Simulation summary

At the r²SCAN+D3(BJ)-ATM level, Nb5Si3 (space group I4/mcm) (external pressure of 4 GPa) shows a volume per atom of 15.7 Å³ per atom. Experimentally, Nb5Si3 (I4/mcm) at ambient pressure has a volume of 16.03 Å³/atom (diffraction).